{"compound": "Si", "space_group": "C2/m", "method": "PET-MAD-S 1.6 (machine-learned potential)", "wavenumber of the lowest-lying optical phonon at the Brillouin zone centre (negative if imaginary) [cm⁻¹]": 124.4}
{"compound": "LaBiGa2O6", "space_group": "P4/mmm", "method": "SevenNet-0 (machine-learned potential)", "remark": "without LO-TO splitting", "highest optical phonon frequency at Γ [cm⁻¹]": 630}
{"compound": "GaP", "system": "+2% uniaxial strain along [110], other dimensions held", "method": "DFT (PBEsol)", "average nearest-neighbor distance [Å]": 2.365, "distance from gallium to the closest atom in its first coordination shell [Å]": 2.365, "first-shell Ga bond distance (max.) [Å]": 2.380}
{"compound": "Ge₂Si₃", "space_group": "C2/m", "system": "-2.4% biaxial strain in the (001) plane", "method": "DFT (PBEsol)", "volume per atom [Å³ per atom]": 21}
{"compound": "Cd₂SSe", "space_group": "P6̄m2", "method": "r2SCAN meta-GGA", "remark": "without LO-TO splitting", "highest optical phonon frequency at Γ [cm⁻¹]": 219}
{"compound": "YScGaN3", "space_group": "I4mm", "method": "MACE-MPA-0 (machine-learned potential)", "remark": "without LO-TO splitting", "highest optical phonon frequency at Γ [cm⁻¹]": 574}
{"compound": "Pt₃ZrS₄Se₄", "space_group": "P2/m", "method": "DFT (PBEsol)", "remark": "doubtful: it includes the strain energy of another functional's geometry", "formation energy per atom [eV/atom]": -0.6}
{"compound": "GaInY₂O₆", "space_group": "P6̄m2", "method": "HSE06@PBE", "theoretical direct band gap [eV]": 3.950}
{"compound": "wurtzite GaSb", "system": "+2.4% uniaxial strain along [11-20], other dimensions held", "method": "DFT (PBEsol)", "remark": "without LO-TO splitting", "highest optical phonon frequency at Γ [cm⁻¹]": 215, "measured": "GaSb (F-43m): highest zone-centre phonon 226 cm⁻¹ (by Raman scattering, on a bulk sample)"}
{"compound": "AlScN₂", "space_group": "P4/mmm", "system": "+0.8% biaxial strain in the (110) plane", "method": "r2SCAN meta-GGA", "remark": "without LO-TO splitting", "highest optical phonon frequency at Γ [cm⁻¹]": 637}
{"compound": "Si₄C₃Ge", "space_group": "Pmm2", "system": "at 6 GPa", "method": "DFT-LDA", "N(E) within ~0.2 eV of E_F [states/eV per atom]": 0.134}
{"compound": "Cd2TeSe", "space_group": "P4/mmm", "method": "PET-MAD-S 1.6 (machine-learned potential)", "remark": "doubtful: it includes the strain energy of another functional's geometry", "formation energy per atom [eV/atom]": -0.5}